First-principles data

We ran r2SCAN+D3(BJ) on YInO3 (yttrium indate) (Pnma) and found that its calculated largest energy gap near the Fermi level is 3.491 eV and its calculated ε(lowest unoccupied) − ε(highest occupied) is 3.491 eV. Experiment gives YInO3 (P63cm) a band gap of 3.8 eV (powder, diffuse reflectance edge).

When Mo substituting for Zr (11-fold site) in Zr2Sn (P63/mmc) (1 in 24) is calculated with BEEF-vdW, the energy of substitution is 1.63 eV.

We ran DFT-r2SCAN on strontium cobalt rhodium phosphide (SrCo4RhP2) (Immm) and found that its density ρ is 7.363 g/cm³, its average distance from each atom to its closest neighbor is 2.320 angstrom, its a-axis length is 3.585 angstrom, its cell parameter along the b axis is 6.393 angstrom, its cell parameter along the c axis is 9.607 angstrom and its average Rh nearest-neighbor distance is 2.289 angstrom.

When a neutral Se vacancy (site 1 of 3) in Zn2Cd5S4Se3 (R3m) (42-atom supercell, referenced to the pure elements) is calculated with PET-OMat-S+D3(BJ) (machine-learned potential), the defect formation enthalpy ΔHf is 2.17 eV.

We ran PBEsol+SOC on a substitutional Ni impurity at the Pd site (next to 4 Mg and 8 Pd) in Mg-Co-Pd compound MgCoPd6 (P4/mmm) (1/24 substitution) and found that its electronic density of states near the Fermi level (within about 0.4 eV) is 1.127 states/eV per atom, its total magnetization of the cell is 13.35 μ_B, its highest spin moment of any atom is 2.014 μ_B and its magnitude of the largest atomic orbital magnetic moment is 0.095 μ_B.

We ran DFT-HSE06 on high-temperature Ru2Ge3 and found that its calculated band-gap energy is 0.89 eV. As measured, Ru2Ge3 (P-4c2) has a band gap of 0.34 eV (tetragonal high-temperature phase, high-temperature phase, gap derived from resistivity, resistivity vs temperature).

We ran GW (G0W0 from r2SCAN) on wurtz-stannite GaCd2AgS4 and found that its calculated largest energy gap near the Fermi level is 2.007 eV and its calculated ε(lowest unoccupied) − ε(highest occupied) is 2.007 eV. Experiment gives GaCd2AgS4 (Pmn21) a band gap of 2.28 eV (single crystal, 297 K, optical absorption edge).

When a (110)-oriented surface of ruthenium boride (Ru3B) (Cmcm) (10.6 Å slab) is calculated with DFT-r2SCAN, the average distance from each atom to its closest neighbor is 2.105 angstrom, the geometric slab thickness excluding atomic radii is 9.676 angstrom and the shortest nearest-neighbor distance is 2.021 angstrom.

When the Sc-Ag-Ga compound Sc2AgGa2 (P4/mbm) is calculated with optB88-vdW, the calculated band-gap energy is 0.00 eV.

When the (110) surface of FeCoPd4 (P4/mmm) (7.6 Å film) is calculated with EAM (force field), the surface energy σ is 1.72 J/m2.

When a neutral Sb vacancy (site 2 of 3) in CdSb6S8I4 (P-1) (38-atom cell) is calculated with DFT-r2SCAN (remark: doubtful: this method may have relaxed the cell to another structure than the given one), the calculated largest energy gap near the Fermi level is 1.489 eV and the calculated ε(lowest unoccupied) − ε(highest occupied) is 0.000 eV.

We ran DFT-HSE06 on the (001) surface of tetragonal YC2 (I4/mmm) (15.4 Å film) and found that its electron work function is 4.11 eV.

We ran DFT-HSE06 on a (100)-oriented surface of Mg-Ag-Zn-Ga compound MgAg3ZnGa (P21/m) (7.4 Å slab) (remark: doubtful: it includes the strain energy of another functional's geometry) and found that its surface energy σ is 0.93 J/m2.

We ran r2SCAN+SOC on a substitutional In impurity at the Al site (site 2 of 3) in Ta-Ir-Al compound TaIr4Al5 (P4/mmm) (1/20 substitution) and found that its electronic density of states near the Fermi level (within about 0.4 eV) is 0.246 states/eV per atom.

When a substitutional Si impurity at the Ge site in iridium germanide (IrGe2) (Fm-3m) (1/16 substitution) is calculated with DFT-r2SCAN, the a-axis length is 5.905 angstrom, the ⟨d⟩ from the doped site to its 4 NNs is 2.487 angstrom and the change in cell volume per atom is -0.661 %.

We ran DFT-r2SCAN on tantalum vanadium nitride (TaV5N10) (Cm) (remark: doubtful) and found that its electron effective mass is 1.20 m_0.